| crystal | space group | experimental value | theory | cell volume per atom [A^3/atom] |
|---|---|---|---|---|
| LaNbO₄ | No. 115 | LaNbO4 (C2/c): volume = 13.95 Å³/atom (diffraction) | PBEsol | 12 |